DFT results

formula & symmetry & case & measured & functional & remark & result \\
\hline
tetragonal MgSn5O6 & #99 & - & - & HSE06@PBE & - & theoretical smallest valence-to-conduction band gap at the same k-point 2.134 eV \\
MgZnW2O8 & P2 & -2% biaxial strain in the (001) plane & - & DFT (PBE) & - & volume per atom 11.1 Å^3/atom \\
K & Fm-3m & - & - & DFT (PBEsol) & doubtful & mean NN distance 4.648 angstrom; lattice parameter a 6.574 angstrom; shortest interatomic distance involving K 4.648 angstrom \\
rock-salt zinc oxide & #225 & - & ZnO (P63mc): band gap = 3.2 eV (300 K) & HSE06@PBE & - & theoretical band gap E_g 2.58 eV \\
rutile nickel fluoride & - & under biaxial strain of -2.4% in the (001) plane & unstrained NiF2 (P42/mnm): volume = 11.11 Å³/atom (diffraction) & PBE+U & - & volume per atom 11.0 Å^3/atom \\
tetragonal MoAg & #123 & - & - & PET-OMat-S (machine-learned potential) & - & G_VRH 45.39 GPa; Hill-averaged Young's modulus 124.6 GPa; ν (Hill average) 0.372; polycrystalline longitudinal sound velocity 4.643 km s⁻¹; transverse wave speed c_T in a polycrystalline solid 2.094 km s⁻¹; Debye characteristic temperature from elastic data 277.0 K \\
trigonal magnesium germanium nitride (MgGeN2) & #156 & under biaxial strain of -1% in the (0001) plane & - & PET-MAD-S 1.6 (machine-learned potential) & - & volume per atom 11.8 Å^3/atom \\
Pb5SSe2Te2 & R3m & +1.2% biaxial strain in the (0001) plane & - & DFT (PBEsol) & - & electron band mass 0.12 mₑ \\
orthorhombic MoIrCoNi & #47 & shear strain of +1.5% between the [100] and [001] directions & - & MACE-MPA-0 (machine-learned potential) & - & E_strained − E_unstrained 1.163 meV/atom; shearing stress (τ) 1.923 GPa \\
monoclinic GaAl5As6 & #6 & - & - & HSE06@PBE & - & theoretical smallest valence-to-conduction band gap at the same k-point 2.078 eV \\
rhombohedral Si7Ge3Sn4 & #160 & under biaxial strain of +1% in the (10-10) plane & - & PET-OMAD-S (machine-learned potential) & - & volume per atom 24.5 Å^3/atom \\
trigonal WTa3N4 & #164 & - & - & PET-OMAD-S (machine-learned potential) & - & G_VRH 218.3 GPa; Hill-averaged Young's modulus 537.3 GPa; elastic constant C11 579.8 GPa; elastic constant C12 201.7 GPa; elastic constant C13 172.2 GPa; elastic constant C33 754.0 GPa \\
orthorhombic Mn2PtNi & #47 & under biaxial strain of +1% in the (001) plane & - & DFT-LDA & doubtful & min. optical phonon freq. at Γ (imag. as negative) 115.6 cm-1 \\
tetragonal KYSn2O6 & #121 & - & - & DFT (PBEsol) & - & volume per atom 12.7 Å^3/atom \\
orthorhombic lead dihydride (PbH2) & #62 & - & - & DFT (PBEsol) & - & theoretical density 7.448 g/cm^3; mean NN distance 1.986 angstrom; lattice parameter a 5.217 angstrom; lattice constant b 4.131 angstrom; cell parameter along the c axis 8.658 angstrom; mean distance between the lead site and the 9 closest atoms 2.722 angstrom \\
cubic Hf3NbO8 & #221 & at p = 4.5 GPa & - & DFT (PBE) & doubtful: the average over energy may be far from the value at the Fermi level itself, and can even change the other way & electronic DOS in a window of about ±0.4 eV centered on the Fermi energy 0.331 states/eV per atom \\
monoclinic ordered Ge0.75Si0.25O2 & #3 & shear strain of +1.5% between the [001] and [010] directions & - & rigid-ion Morse (force field) & - & E_strained − E_unstrained 0.553 meV/atom; shearing stress (τ) 1.299 GPa \\
monoclinic In2AlAs3 & #6 & uniaxial [100] strain of -1.2% & - & r2SCAN meta-GGA & - & hole eff. mass (directional harmonic avg.) 0.148 mₑ; E_strained − E_unstrained 1.074 meV/atom; uniaxial stress (tension positive) -1.065 GPa \\
monoclinic CoCuAl & #6 & - & - & EAM (force field) & - & volume per atom 13.5 Å^3/atom \\
orthorhombic ordered Zr0.25Ti0.75Se2 & #65 & - & - & MACE-MPA-0 (machine-learned potential) & - & min. optical phonon freq. at Γ (imag. as negative) 31.33 cm-1 \\
zinc-blende SiGe & F-43m & - & - & PET-MAD-S 1.6 (machine-learned potential) & - & energy relative to the C2/m phase 7.01 meV/atom \\
trigonal HfSSe & #156 & shear strain of +4.5% between the [1-100] and [11-20] directions & - & PET-MAD-S 1.6+D3(BJ) (machine-learned potential) & without LO-TO splitting & highest-frequency Γ mode without LO–TO splitting 304 cm-1 \\
Ba2SrTi3O9 & Cmmm & - & - & r2SCAN meta-GGA & - & volume per atom 12.5 Å^3/atom \\
InAl3O6 & R3 & - & - & DFT (PBEsol) & - & E_f -2.70 eV per atom \\
ZrNb3WC5 & R3m & - & - & DFT (PBE) & - & electronic DOS in a window of about ±0.2 eV centered on the Fermi energy 0.319 states/eV per atom \\
rhombohedral GaSc3O6 & #148 & - & - & r2SCAN meta-GGA & - & ε_s 16.4 \\
Ga5P2As2Sb & R3m & - & - & GFN1-xTB (tight binding) & - & G_VRH 24.41 GPa; Hill-averaged Young's modulus 64.58 GPa; elastic constant C11 94.38 GPa; elastic constant C12 52.18 GPa; elastic constant C13 33.78 GPa; elastic constant C33 118.1 GPa \\
monoclinic Ba4FeNiO8 & #7 & - & - & DFT (PBEsol) & - & electronic DOS in a window of about ±0.4 eV centered on the Fermi energy 0.382 states/eV per atom; electron spin polarization in an energy window around E_F 35.69 %; largest single-site spin moment (m_max) 2.765 Bohr magnetons \\
orthorhombic KScSn2O6 & #25 & under biaxial strain of +0.75% in the (010) plane & - & DFT (PBE) & - & E_strained − E_unstrained 0.749 meV/atom; average of the two in-plane principal stresses (tension taken as positive) 1.397 GPa \\
beta-Zr2N2S & - & uniaxial [1-100] strain of +3% & - & r2SCAN meta-GGA & - & hole eff. mass (directional harmonic avg.) 0.495 mₑ; E_strained − E_unstrained 7.608 meV/atom; uniaxial stress (tension positive) 5.593 GPa \\
tetragonal ScYN2 & #123 & - & - & DFT (PBEsol) & - & volume per atom 12.8 Å^3/atom \\
trigonal AlGa2N3 & #156 & - & AlGa2N3 (alloy, P63mc): band gap = 4.09 eV (film, photoluminescence peak) & HSE03 & - & theoretical smallest valence-to-conduction band gap at the same k-point 3.642 eV \\